Simulation summary

Q: What does DFT (r2SCAN) give for Y16Bi16H [P-4m2] (spin-unpolarized)?
A: The theoretical band gap Eg is 0.00 eV.

Task: estimate the DFT (r2SCAN) result for Ca6Sc4Mg19 [F-43m].
Answer: G 17 GPa and Young's modulus E 44 GPa

In experiments on YPO4 (I41/amd), the bulk modulus is 149 GPa (zircon, 300 K, synchrotron powder XRD).
Task: estimate the DFT (r2SCAN) result for xenotime YPO4 [I4_1/amd].
Answer: K0 149 GPa

Task: estimate the DFT (r2SCAN) result for the (0001) facet of Hf11N12 [R-3m] (remark: on (0001), O next to Hf, H to N).
Answer: E_ads(dissociated H2O, adjacent fragments, r2SCAN) -1.76 eV

Q: What does DFT (r2SCAN) give for Li3Cd2NbO6 [Fddd]?
A: The G is 46 GPa and the Young's modulus E is 120 GPa.

Q: What does DFT-PBEsol give for Zr3Os3SiP2 [P-62m]?
A: The volumetric mass density is 11.30 g/cc and the D(EF) is 0.48 per eV per atom.

Task: estimate the r2SCAN+rVV10 result for RbCdCl3 [Pnma].
Answer: theoretical band gap Eg 2.94 eV

Q: What does DFT (r2SCAN) give for NaTcO3 [P2_1/m]?
A: The volumetric mass density is 5.18 g/cc, the energy relative to competing phases is 27 meV/atom, the cohesive energy is 4.92 eV per atom and the D(EF) is 0.14 per eV per atom.

Q: What does r2SCAN+rVV10 give for HgSbP [P3m1]?
A: The formation energy from the elements is 0.12 eV per atom.

Q: What does DFT (r2SCAN) give for the (110) facet of LiRuZnSb [F-43m]?
A: The r2SCAN E_ads(H2, molecular) is -0.05 eV.

Task: estimate the DFT (r2SCAN) result for WCoIr2 [Cmcm].
Answer: magnetic moment 0.00 μB/atom

Task: estimate the DFT (r2SCAN) result for RhAl2 [I4/mmm].
Answer: magnetic moment 0.00 μB/atom

Q: What does PBE0 give for Ba23Sr6NiO30 [P1] (remark: the magnetic order is undecided)?
A: The magnetic moment is 0.03 μB/atom.

Task: estimate the hybrid DFT (HSE06) result for ZnW6O12 [R-3].
Answer: theoretical min. direct gap 2.09 eV

Q: What does DFT (r2SCAN) give for the (10-13) facet of BaGa12O19 [P6_3mc] (remark: may be polar)?
A: The γ_surf is 1.82 J/m2.

Q: What does hybrid DFT (HSE06) give for BaAgO2 [Pnma]?
A: The theoretical band gap Eg is 0.68 eV.

Q: What does r2SCAN+rVV10 give for Ga2Te2S [Cc]?
A: The magnetic moment is 0.00 μB/atom.

Q: What does r2SCAN+rVV10 give for Cs2NaTlF6 [Fm-3m]?
A: The G is 23 GPa and the Young's modulus E is 59 GPa.

Task: estimate the DFT (r2SCAN) result for Ba2MnWO8 [I-4].
Answer: volumetric mass density 5.43 g/cc, energy relative to competing phases 29 meV/atom and cohesive energy 5.68 eV per atom

Q: What does DFT (r2SCAN) give for Ca2Sc2InO2 [I4/mmm]?
A: The theoretical band gap Eg is 0.00 eV.

Task: estimate the DFT (r2SCAN) result for Nb5N6 [Cmmm].
Answer: formation energy from the elements -1.19 eV per atom

Task: estimate the DFT (r2SCAN) result for In4Nb7Mo5O24 [Cm].
Answer: formation energy from the elements -2.09 eV per atom

In experiments on Mg2V2O7 (P21/c), the volume is 11.74 Å³/atom (diffraction).
Task: estimate the hybrid DFT (HSE06) result for α-Mg2V2O7.
Answer: atomic volume 11.7 Å^3/atom

Task: estimate the DFT (r2SCAN) result for the (103) facet of ThCr2Si2-type LaNi2As2.
Answer: DFT-r2SCAN adsorption energy of atomic hydrogen 0.23 eV, DFT-r2SCAN adsorption energy of atomic sulfur -1.11 eV and E_ads(H) − E_ads(S) (r2SCAN) 1.34 eV

Q: What does DFT (r2SCAN) give for Mg15Si [P-6m2]?
A: The magnetic moment is 0.00 μB/atom.

Task: estimate the DFT (r2SCAN) result for a V_Cu^{0} center in CuInSnS4 [Imma].
Answer: change in net magnetic moment per vacancy 0.00 μ_B

Q: What does DFT (r2SCAN) give for the (114) facet of LiIr3Ge2 [Pnma]?
A: The γ_surf is 1.41 J/m2.

In the lab, IrSn2 (Fm-3m) shows a volume of 21.22 Å³/atom (diffraction).
Q: What does SCAN give for IrSn2 [Fm-3m]?
A: The atomic volume is 21.0 Å^3/atom.

Task: estimate the DFT-PBEsol result for Ir4BeB3 [I4/mcm].
Answer: volumetric mass density 16.08 g/cc, energy relative to competing phases 148 meV/atom and D(EF) 0.35 per eV per atom

Experimentally, CdSiP2 (I-42d) has a band gap of 2.1 eV (chalcopyrite, 300 K).
Task: estimate the an optimally tuned hybrid with spin-orbit coupling result for chalcopyrite CdSiP2.
Answer: theoretical band gap Eg 2.06 eV

Q: What does r2SCAN+rVV10 give for Cs2PtTe2S [P1]?
A: The G is 9 GPa and the Young's modulus E is 24 GPa.

Task: estimate the DFT (r2SCAN) result for HfGa2Al [P-3m1].
Answer: theoretical band gap Eg 0.00 eV